Computed values

LiZnGe (P63mc) by DFT (PBEsol) -> formation enthalpy -0.21 eV atom⁻¹
ZrTi2NbN4 (P4mm) by DFT (PBEsol) -> formation enthalpy -1.70 eV atom⁻¹
NbPt (P63/mmc, no. 194) by DFT (r2SCAN) -> formation enthalpy -0.24 eV atom⁻¹
Hf2CO (R-3m, no. 166) by DFT (PBEsol) -> formation enthalpy -1.82 eV atom⁻¹
Mg2FeBr6 (Fm-3m) by DFT (PBEsol) (remark: doubtful) -> formation enthalpy -0.69 eV atom⁻¹
MoVC2 (R-3m, no. 166) by PET-MAD-S 1.6 (machine-learned potential) -> formation enthalpy -0.24 eV atom⁻¹
CaNiBN (P4/nmm, no. 129) by DFT (r2SCAN) -> formation enthalpy -0.98 eV atom⁻¹
stannous sulfide (P42/mmc, no. 131) by PET-OMAD-S (machine-learned potential) -> formation enthalpy -0.19 eV atom⁻¹ [expt.: SnS (Pnma): formation enthalpy = -100 kJ/mol (298 K)]
NaP3 (R-3m, no. 166) by DFT (r2SCAN) (remark: doubtful: it relaxed to a cell whose proportions differ from the given one's by over 8%) -> formation enthalpy 0.18 eV atom⁻¹
beta-brass (CuZn) by WC -> formation enthalpy -0.11 eV atom⁻¹ [expt.: formation enthalpy = -23.9 kJ/mol]
SnO2 (Cc) by DFT (PBE) (remark: doubtful: it includes the strain energy of another functional's geometry) -> formation enthalpy -1.30 eV atom⁻¹ [expt.: SnO2 (tetragonal, P42/mnm): formation enthalpy = -2.006 eV/atom (298 K)]
antifluorite K2PtCl6 (Fm-3m) by PET-OMat-S (machine-learned potential) -> formation enthalpy -1.41 eV atom⁻¹ [expt.: formation enthalpy = -1259 kJ/mol (298 K)]
PtCu2 (I4/mmm, no. 139) by DFT (LDA) (remark: doubtful: it includes the strain energy of another functional's geometry) -> formation enthalpy -0.08 eV atom⁻¹
HfWN2 (P-6m2, no. 187) by PET-OMat-S (machine-learned potential) -> formation enthalpy -0.93 eV atom⁻¹
Zr2TiB6 (R-3m, no. 166) by DFT (PBEsol) -> formation enthalpy -1.06 eV atom⁻¹
YRh3C (Pm-3m, no. 221) by DFT (PBEsol) -> formation enthalpy -0.53 eV atom⁻¹